DFT results

TiRhAg2 (I4/mmm) by DFT-PBEsol → bulk modulus 171 GPa
Sn3GeC2 (I-4m2) by PET-MAD-S 1.6 (machine-learned potential) → volume per atom 19.6 Å³/atom
Zn6RuCa2 (P-3m1) by SevenNet-l3i5 (machine-learned potential) → E_f -0.21 eV atom⁻¹
Cu4BaAs2 (Cmmm), biaxially strained by -1.2% in the (100) plane by DFT-PBEsol → volume per atom 17.4 Å³/atom [lab value: unstrained Cu4BaAs2 (R-3m): volume 18.09 Å³/atom (diffraction)]
Al2CaS4 (R-3m) by r2SCAN+D3(BJ) → calculated electronic band gap 2.29 eV [lab value: Al2CaS4 (Fddd): band gap 4.83 eV (single crystal, 13 K, optical absorption)]
IrBaGe3 (Fmm2) by rev-vdW-DF2 → density of states N(E) averaged over approximately EF ± 0.4 eV 0.408 states/eV per atom
WRbCs2Cl6 (Fm-3m) by DFT-r2SCAN → density of states N(E) averaged over approximately EF ± 0.2 eV 1.429 states/eV per atom
Pd6VTiSc4 (C2/m) by r2SCAN+rVV10 (remark: doubtful) → volume per atom 16.9 Å³/atom
AlB5N6 (R3) by PET-OMAD-S (machine-learned potential) → C44 239.6 GPa, Poisson's ratio νH in the Hill approximation 0.187, HV (empirical estimate) 38.39 GPa, longitudinal wave velocity of the polycrystalline aggregate 13.79 km s⁻¹, S-wave velocity of the polycrystalline material 8.554 km s⁻¹, Debye characteristic temperature from elastic data 1499 K
Sc4Ir3 (R-3m) by SevenNet-l3i5 (machine-learned potential) → Hill shear modulus 29.95 GPa, polycrystalline Young's modulus (Hill) 82.62 GPa, C11 150.6 GPa, C12 99.06 GPa, C13 93.38 GPa, C33 153.8 GPa
AlSc3N4 (Amm2) by HISS → calculated electronic band gap 4.11 eV
rock-salt ScSe (Fm-3m) by DFT (LDA) → density of states N(E) averaged over approximately EF ± 0.2 eV 0.575 states/eV per atom, mean magnitude of the group velocity on the Fermi surface 6.806 10⁵ m/s